Simulation summary

When Ti4ON4 in I4/m is calculated with DFT-r2SCAN, the shear elastic modulus is 169 GPa and the Young's modulus is 415 GPa.

When rhombohedral scandium oxybromide in R-3m, rhombohedral is calculated with r2SCAN+rVV10, the volume per atom is 17.7 Å^3/atom. Measurements on ScOBr (Pmmn) find a volume of 20.36 Å³/atom (293 K, diffraction).

We ran DFT-r2SCAN on Zn3MoO6 in P1 and found that its net magnetic moment μ is 0.00 μB/atom.

We ran AFQMC on cohesion (with the RPA's size correction) on orthorhombic B5O3N3 in Pmmn, orthorhombic and found that its E_coh (AFQMC) is 6.69 eV atom⁻¹ and its ratio of the correlation contribution to the total cohesive energy is 27 %.

We ran r2SCAN+U+rVV10 on monoclinic FeScSb2O6 in Pc, monoclinic and found that its maximum local magnetic moment is 3.89 μ_B, its saturation magnetic polarisation J_s is 0.00 T and its energy of the lowest non-ferromagnetic order relative to the ferromagnetic state is -166 meV per magnetic atom.

We ran DFT-r2SCAN on triclinic CrHf3N5 in P-1, triclinic and found that its formation energy is -1.52 eV atom⁻¹.

When half-Heusler LiMnAs is calculated with DFT-r2SCAN, the net magnetic moment μ is 0.00 μB/atom.

When rhombohedral CuNi2CrO6 in R-3m, rhombohedral is calculated with r2SCAN+U, the formation energy is -1.07 eV atom⁻¹.

We ran r2SCAN+rVV10 on monoclinic BiTi2O6 in C2/m, monoclinic and found that its net magnetic moment μ is 0.00 μB/atom.

When Mn3Pd5 in Cmmm is calculated with DFT-r2SCAN, the stabilisation energy of spiral magnetic order with respect to the lowest-energy collinear order is 0.0 meV per magnetic atom, the share of the cost of twisting the spins removed by exchange frustration is 5 %, the deviation from collinearity of the nearest mutually rotated spins in the spin spiral is 0.00 ° and the turn angle per unit length of the magnetic spiral is 0 ° per nm.

When orthorhombic Tc4Os3Al in Pmma, orthorhombic is calculated with DFT-r2SCAN, the volume per atom is 14.1 Å^3/atom.

We ran DFT-r2SCAN on Sr5O3 in R-3m and found that its mass per unit volume is 4.11 g/cm^3, its energy relative to competing phases is 118 meV atom⁻¹, its cohesive energy (E_coh) is 4.30 eV atom⁻¹ and its total density of states (TDOS) at E_F is 0.31 per eV per atom.

When orthorhombic ZrTaCo2 in Pmmn, orthorhombic is calculated with DFT-PBEsol, the computed band gap E_g is 0.00 eV.

We ran r2SCAN+rVV10 on MgAuInS2 in P3 and found that its net magnetic moment μ is 0.00 μB/atom.

When tetragonal MgTi4Mn2 in I4/mmm, tetragonal (double counting: fixed, bands: r2scan, kelvin: 600) is calculated with r2SCAN+DMFT at 600 K with a fixed double counting, the relative DMFT spectral weight of the magnetic ions at the poorer gap edge (taken as 0 for no gap or a gap set by a wide band) is 0.00 %.

We ran r2SCAN+rVV10 on monoclinic Cu2Zn3S4 in C2, monoclinic and found that its volume per atom is 17.8 Å^3/atom.

We ran r2SCAN+U on orthorhombic CaMn2F6 in Pbcn, orthorhombic and found that its compression modulus is 69 GPa.

When tetragonal CoAl2Se4 in P-42c, tetragonal is calculated with r2SCAN+rVV10, the maximum local magnetic moment is 2.37 μ_B, the saturation magnetic polarisation J_s is 0.00 T and the energy of the lowest non-ferromagnetic order relative to the ferromagnetic state is -10 meV per magnetic atom.

When Mg3NiU2Ru3SbO20 in Cmm2 is calculated with DFT-r2SCAN, the energy gain of the lowest magnetic state found (collinear or noncollinear) over the trial's own order is 0.6 meV per magnetic atom, the energy gain of noncollinear order at fixed geometry is 0.0 meV per magnetic atom, the E(lowest collinear) − E(noncollinear) is 0.6 meV per magnetic atom and the E(lowest coplanar or collinear) − E(noncoplanar) is 0.0 meV per magnetic atom.

When Rb3AsSe4 in Pnma is calculated with DFT-HSE06, the net magnetic moment μ is 0.00 μB/atom.

When orthorhombic Li2MgMn2O6 in C222_1, orthorhombic is calculated with DFT-r2SCAN, the volume per atom is 9.6 Å^3/atom.

We ran DFT-r2SCAN on TiTcO4 in Pnc2 and found that its net magnetic moment μ is 0.00 μB/atom.

We ran DFT-PBEsol on a (2 0 1) slab of orthorhombic Ca3CuNi2N3 in Cccm, orthorhombic and found that its E_surf is 1.58 J/m2.

We ran DFT-r2SCAN on a (0 1 1) slab of orthorhombic FeCo3 in Immm, orthorhombic and found that its E_surf is 2.77 J/m2.